DFT results

## Cd₂ZnSeSTe [Cm, no. 8]
r2SCAN meta-GGA results
remark: doubtful: it includes the strain energy of another functional's geometry
formation energy: -0.64 eV/atom

## (100) BaEr₂NiO₅ surface [Immm, no. 71], 3.7 Å thick layer
SevenNet-0 (machine-learned potential) results
surface energy per unit area: 0.99 J m⁻²

## (100) La₂Pd₂Sn surface [P4/mbm, no. 127], 3.9 Å thick layer
r2SCAN+SOC results
surface energy per unit area: 1.16 J m⁻²

## HgBiAs, (11-20) film, about 8 Å thick, with Zn for the outermost Hg
HSE06 hybrid DFT results
calculated minimum vertical band gap: 0.707 eV

## Pt3Cu4 [I4/mmm], (100) surface, 4.1 Å film
r2SCAN+SOC results
remark: doubtful: it includes the strain energy of another functional's geometry
surface energy per unit area: 2.00 J m⁻²

## Pd₃Cu₃In₂ [Pmmm, no. 47], germanium dopant on an indium site, 1 out of 8
HSE06 hybrid DFT results
near-Fermi-level density of states (DOS, window half-width ≈ 0.4 eV): 0.279 states/eV per atom

## (112̄0) CaYCu₂Ge₂ surface [P3̄m1, no. 164], 4.2 Å thick layer
r2SCAN+SOC results
workfunction: 3.21 eV

## TaV₂ Laves phase [Fd3̄m, no. 227], lithium dopant on a vanadium site, 1 out of 16
HISS results
near-Fermi-level density of states (DOS, window half-width ≈ 0.4 eV): 0.582 states/eV per atom

## (112̄0) NaLiTa₂S₄ surface [P3̄m1, no. 164], 8.3 Å thick layer
r2SCAN meta-GGA results
surface energy per unit area: 1.49 J m⁻²

## CdZn₂HgTe₄ [I4̄, no. 82]
SevenNet-l3i5 (machine-learned potential) results
stiffness matrix element C44: 22.50 GPa
Poisson's ratio (Hill): 0.326
polycrystalline longitudinal elastic wave velocity vl: 3.134 km s⁻¹
speed of sound (shear waves, polycrystal): 1.592 km s⁻¹
elastic Debye temperature θD: 165.8 K

## Mg2C [Fm-3m], Y substituting for Mg, 1 in 32
HSE06 hybrid DFT results
calculated energy separation between the highest filled and lowest empty states: 0.000 eV

## (100) BaMg₂Si₂ surface [I4/mmm, no. 139], 9.2 Å thick layer
HSEsol results
workfunction: 3.04 eV

## CsBF4 [Pnma]
HSE06 hybrid DFT results
mean atomic volume: 18.7 A^3/atom
observed: volume 18.14 Å³/atom (diffraction)

## Al2SbBi [I-42d], (110) surface, 13.3 Å film
r2SCAN meta-GGA results
valence band maximum below the vacuum level: 4.77 eV

## BaHf₂O₅ [C2/m, no. 12], hydrogen dopant on an oxygen site (site 5 of 8), 1 out of 30
r2SCAN+D3(BJ)-ATM results
remark: doubtful
total spin magnetic moment of the cell: 0.333 μB
maximum atom-resolved spin moment: 0.035 μB

## A15 Ti₃Ir, cobalt dopant on a titanium site, 1 out of 24
HSEsol results
near-Fermi-level density of states (DOS, window half-width ≈ 0.4 eV): 0.771 states/eV per atom

## SrPd₆Sb₄ [P6̄m2, no. 187]
vdW-DF-cx results
near-Fermi-level density of states (DOS, window half-width ≈ 0.4 eV): 0.470 states/eV per atom

## TaWMo [I4mm]
r2SCAN+SOC results
formation energy: -0.15 eV/atom

## Hf2TaS5Te [P3m1]
DFT-LDA results
near-Fermi-level density of states (DOS, window half-width ≈ 0.4 eV): 0.350 states/eV per atom

## Pd8SnPb3 [Pm]
DFT (PBEsol) results
formation energy: -0.32 eV/atom

## La₂RuSi [R3m, no. 160], neutral ruthenium interstitial, supercell of 28 atoms
SG4 results
remark: doubtful: the average over energy may be far from the value at the Fermi level itself, and can even change the other way
near-Fermi-level density of states (DOS, window half-width ≈ 0.4 eV): 1.000 states/eV per atom

## Ba₃Tb₂O₅Cl₂ [I4/mmm, no. 139]
DFT (PBEsol) results
calculated maximum gap around the Fermi energy: 2.433 eV
calculated energy separation between the highest filled and lowest empty states: 0.176 eV

## (010) MgZn₄Se₄Te surface [Imm2, no. 44], 8.2 Å thick layer
SevenNet-0 (machine-learned potential) results
surface energy per unit area: 0.32 J m⁻²

## Ga₂Te₅ [I4/m, no. 87], niobium dopant on a gallium site, x_Nb = 12.5%
DFT (PBEsol) results
remark: doubtful
calculated maximum gap around the Fermi energy: 0.299 eV
observed: Ga2Te5 (I4/m): smallest direct gap 1.36 eV (film, optical absorption corrected for scattering)

## MgYCu4 [F-43m], Ni substituting for Cu, 1 in 16
r2SCAN meta-GGA results
near-Fermi-level density of states (DOS, window half-width ≈ 0.4 eV): 0.476 states/eV per atom

## ZrTaCo4 [F-43m], neutral Zr vacancy, 24-atom cell
HSE06 hybrid DFT results
near-Fermi-level density of states (DOS, window half-width ≈ 0.4 eV): 0.582 states/eV per atom
spin polarisation near the Fermi level: 5.84 %
total spin magnetic moment of the cell: 24.3 μB
maximum atom-resolved spin moment: 2.112 μB

## ScPt₅Si [P4/mmm, no. 123], neutral platinum interstitial, 28-atom simulation cell, with respect to the elemental phases
r2SCAN meta-GGA results
ΔEf: 3.31 eV

## (100) NiAg₂Zn₅ surface [I4/mmm, no. 139], 6.0 Å thick layer
DFT (PBEsol) results
surface energy per unit area: 1.27 J m⁻²

## Cs₂Pt₂NiSe₄ [Fmmm, no. 69]
HSE12s results
calculated minimum vertical band gap: 2.401 eV

## (010) beta-UCdO₄ surface, 14.1 Å thick layer
HSE06 hybrid DFT results
surface energy per unit area: 0.34 J m⁻²

## Ti₃CoPd₂ [P4/mmm, no. 123]
r2SCAN meta-GGA results
remark: doubtful: it relaxed to a cell whose proportions differ from the given one's by over 8%
formation energy: -0.49 eV/atom

## Nb₃SnS₆ [P6₃22, no. 182], vanadium dopant on a niobium site (site 2 of 2), 1 out of 12
MACE-MPA-0 (machine-learned potential) results
substitution energy E_sub: 1.01 eV